First-principles data

Ga2AlAs3 (P3m1) by GFN1-xTB (tight binding) → mean atomic volume 23.2 Å3/atom
ZrSiO4 (P21/c) by DFT-r2SCAN → mean atomic volume 10.0 Å3/atom [measured: ZrSiO4 (I41/amd): volume 10.97 Å³/atom (diffraction)]
Cs3Sb (P63/mmc) by DFT-r2SCAN → mean atomic volume 52.2 Å3/atom
K4CdAs2 (R-3m) by PET-OMat-S (machine-learned potential) → mean atomic volume 39.6 Å3/atom [measured: volume 38.42 Å³/atom (diffraction)]
Mg2SiO4 (I4/mmm), at 10 GPa by rigid-ion Morse (force field) → mean atomic volume 9.1 Å3/atom [measured: Mg2SiO4 (Pnma) at ambient pressure: volume 10.37 Å³/atom (295 K, diffraction)]
orthorhombic tridymite (SiO2) (C2221) by CHGNet 0.3.0 (machine-learned potential) → mean atomic volume 16.0 Å3/atom [measured: volume 15.08 Å³/atom (diffraction)]
Ca2Ni6P5 (I4/mmm), +3% uniaxial strain along [001] by DFT-PBEsol → mean atomic volume 13.5 Å3/atom
TiMo (Pm-3m) by vdW-DF-cx → mean atomic volume 15.3 Å3/atom
ScYO3 (P3m1) by SevenNet-l3i5 (machine-learned potential) → mean atomic volume 12.7 Å3/atom
In6AlPAs6 (Cm), +1% biaxial strain in the (010) plane by SevenNet-0+D3(BJ) (machine-learned potential) → mean atomic volume 27.3 Å3/atom
GaAlCO (P3m1) by MACE-MPA-0 (machine-learned potential) (remark: doubtful: it relaxed to a cell whose proportions differ from the given one's by over 8%) → mean atomic volume 12.3 Å3/atom
BaSb2 (Pa-3) by PET-OMat-S (machine-learned potential) → mean atomic volume 47.6 Å3/atom [measured: BaSb2 (P21/m): volume 34.73 Å³/atom (293 K, diffraction)]